A (0 1 0)-oriented surface of Na2PtS2 in Immm (6.6-Å-thick slab) was studied in r²SCAN+D3(BJ)-ATM, where its ionization potential equals 4.86 eV.

Within HSE06+SOC, a nanosheet of ordered HfS1.75Se0.25 is found to have an ionization potential of 6.63 eV.

Within r²SCAN+D3(BJ), a nanosheet of InSiTe3 in P-31m (thickness 1 layer) is found to have an ionization potential of 5.48 eV.

Within DFT-r2SCAN, a film, in (10-10) orientation, of barium monoxide (approx. thickness 8 Å, Ca instead of the outermost Ba) is found to have an ionization potential of 3.81 eV.

The (010) surface of Ga2AlAsTe3 in Cm (6.1 Å film) was studied in MS0, where its ionization potential equals 4.76 eV.

Within HISS+SOC, the (10-11) surface of RbBS2 in R-3c (11.2 Å film) is found to have an ionization potential of 6.05 eV.

The (100) surface of TiGeO4 in I-4m2 (5.6 Å film) was studied in r²SCAN+SOC, where its ionization potential equals 7.01 eV.

Within optB88-vdW, a (1 1 1)-oriented surface of fluorite cerium(IV) oxide (9.3-Å-thick slab) is found to have an ionization potential of 6.44 eV. In the lab, CeO2 (Fm-3m) shows an ionisation energy of 7.55 eV (film, (111) face, photoelectron spectroscopy).

Within DFT (LDA), a nanosheet of Bi2Sb2S3Se3 (remark: doubtful) is found to have an ionization potential of 5.62 eV.

A (1 1 0)-oriented surface of aluminium selenide in Imm2 (10.9-Å-thick slab) was studied in HSE03, where its ionization potential equals 6.79 eV.

A (11-20)-oriented surface of SrCoSeO6 in P312 (7.3-Å-thick slab) was studied in DFT-HSE06, where its ionization potential equals 7.94 eV.

A (0 0 1)-oriented surface of SrMgSn in Pnma (4.4-Å-thick slab) was studied in TM, where its ionization potential equals 2.69 eV.

Within HISS, a (11-20) film of BaPdP (about 8 Å thick (on the ordered crystal's own axes), with Ca for the outermost Ba) is found to have an ionization potential of 4.01 eV.

Within DFT-HSE06, a sheet of TlCdF2Br in P4mm (1 layer) (remark: doubtful) is found to have an ionization potential of 3.18 eV.

A (1 0 1)-oriented surface of β-silver cadmium iodide in I-42m (17.0-Å-thick slab) was studied in DFT (LDA), where its ionization potential equals 6.18 eV.

A sheet of YFBr2 in P63/mmc (1 layer) was studied in rSCAN, where its ionization potential equals 7.90 eV.

Within HISS, a (0 0 1)-oriented surface of RuPS in P21/c (10.8-Å-thick slab) is found to have an ionization potential of 5.79 eV.

Within mTASK, a (0 1 0)-oriented surface of RaS2 in C2/c (9.6-Å-thick slab) is found to have an ionization potential of 4.27 eV.

A (1 1 0)-oriented surface of Rb2LiAlH6 in Fm-3m (5.6-Å-thick slab) was studied in DFT-HSE06, where its ionization potential equals 4.62 eV.

Within DFT (LDA), a (1 0 0)-oriented surface of Cd2SnSiP4 in I-4 (11.5-Å-thick slab) is found to have an ionization potential of 5.20 eV.

A (0 1 0)-oriented surface of Sc2V2O7 in C2/m (4.4-Å-thick slab) was studied in r²SCAN+D3(BJ), where its ionization potential equals 2.85 eV.

Within DFT-PBEsol, a (0 1 0)-oriented surface of In3GaPAs3 in Cm (10.5-Å-thick slab) is found to have an ionization potential of 4.98 eV.

Within BLYP, a (11-20)-oriented surface of MgPb3SnS5 in R3m (4.0-Å-thick slab) is found to have an ionization potential of 4.49 eV.

A (1 0 0)-oriented surface of CdHg4Se4Te in I-4m2 (4.4-Å-thick slab) was studied in DFT-r2SCAN, where its ionization potential equals 5.39 eV.

A (0 0 1)-oriented surface of MnSe2O5 in C2/c (12.7-Å-thick slab) was studied in DFT (LDA), where its ionization potential equals 5.02 eV.

Within WC, a (10-10)-oriented surface of cesium bromide in P63/mmc (12.9-Å-thick slab) is found to have an ionization potential of 4.67 eV. When CsBr (Pm-3m) is measured, the ionisation energy is 7.29 eV (photoelectric threshold).

Within r²SCAN+D3(BJ), a (11-20)-oriented surface of FrKCl2 in R-3m (7.0-Å-thick slab) is found to have an ionization potential of 5.62 eV.

Within DFT-HSE06, a (0 0 1)-oriented surface of zirconium diphosphate in Pnnm (8.2-Å-thick slab) is found to have an ionization potential of 8.41 eV.

Within HSEsol, a nanosheet of WMoSTe3 in P21/m (2-layer) is found to have an ionization potential of 4.73 eV.

Within PBEsol+SOC, a (10-11)-oriented surface of hexalithium uranate in R-3m (15.5-Å-thick slab) is found to have an ionization potential of 4.38 eV.

A (1 0 1)-oriented surface of Zn2GeTe4 in I-42m (21.3-Å-thick slab) was studied in WC, where its ionization potential equals 5.07 eV.

A (0 1 0)-oriented surface of Ca2CrSbO6 in P21/c (11.0-Å-thick slab) was studied in DFT-r2SCAN, where its ionization potential equals 5.00 eV.